ScAg2In [Fm-3m] was studied in DFT (r2SCAN), where its atomic volume equals 19 A^3/atom. Measurements on it find a volume of 18.97 Å³/atom (diffraction).

Within DFT (r2SCAN), Lu3GaAlN5 [I4mm] is found to have an atomic volume of 12 A^3/atom.

Within PET-OMAD-S+D3(BJ) (machine-learned potential), α-PbO2 [Pbcn] (uniaxial [100] strain of -1%) is found to have an atomic volume of 13 A^3/atom. In experiments on unstrained PbO2 (Pbcn), the volume is 13.49 Å³/atom (diffraction).

ScAlN2 [P4/nmm] (at 1.5 GPa) was studied in DFT (r2SCAN), where its atomic volume equals 10 A^3/atom.

NaLi2AcP2 [P-3m1] was studied in HSEsol, where its atomic volume equals 20 A^3/atom.

ordered BSi1.5Ge0.5P [C2] was studied in MACE-MPA-0 (machine-learned potential), where its atomic volume equals 15 A^3/atom.

ZnY3C [Pm-3m] was studied in DFT-PBEsol, where its atomic volume equals 22 A^3/atom.

Within hybrid DFT (HSE06), TiTaAgAl [Pmmm] is found to have an atomic volume of 17 A^3/atom.

O1-NiO2 [P-3m1] (uniaxial [1-100] strain of +1.6%) was studied in rVV10 (remark: doubtful: it relaxed to a cell whose proportions differ from the given one's by over 8%), where its atomic volume equals 10 A^3/atom.

Cr3Al [Pm-3n] was studied in r²SCAN-L, where its atomic volume equals 12 A^3/atom.

Within DFT-PBEsol, Ca2SnF8 [C2/m] is found to have an atomic volume of 14 A^3/atom.

LuCoPO [P4/nmm] (-0.75% biaxial strain in the (001) plane) was studied in hybrid DFT (HSE06), where its atomic volume equals 14 A^3/atom.

Ge3P4 [P-43m] was studied in DFT (r2SCAN), where its atomic volume equals 20 A^3/atom.

CoPdNi2 [P4/mmm] was studied in HISS (remark: doubtful: it relaxed to a cell whose proportions differ from the given one's by over 8%), where its atomic volume equals 13 A^3/atom.

Within DFT (r2SCAN), WZ InP (-2.4% biaxial strain parallel to (11-20)) is found to have an atomic volume of 25 A^3/atom. In experiments on unstrained InP (F-43m), the volume is 25.41 Å³/atom (diffraction).

Within PBEsol+D3(BJ), CsSnF2Br [Cm] (uniaxial [010] strain of -0.75%) is found to have an atomic volume of 27 A^3/atom.

Ba2ScO3 [Immm] (uniaxial [001] strain of -0.75%) was studied in hybrid DFT (HSE06), where its atomic volume equals 18 A^3/atom.

Ca2AgCuAs2 [P-6m2] was studied in DFT (r2SCAN), where its atomic volume equals 21 A^3/atom.

Within SG4, Pd2AgZn [P-1] is found to have an atomic volume of 15 A^3/atom.

LiAlSe2 [P-4m2] was studied in hybrid DFT (HSE06), where its atomic volume equals 23 A^3/atom.

Within DFT (r2SCAN), Bi2O2Se [I4/mmm] is found to have an atomic volume of 19 A^3/atom. In the lab, it shows a volume of 18.49 Å³/atom (diffraction).

Within DFT (r2SCAN), ordered RaBa0.5Sr1.5Se3 [Cm] is found to have an atomic volume of 35 A^3/atom.

Within hybrid DFT (HSE06), ZnAsSe [P-3m1] is found to have an atomic volume of 28 A^3/atom.

Within HISS, TaRhRuCu [F-43m] is found to have an atomic volume of 14 A^3/atom.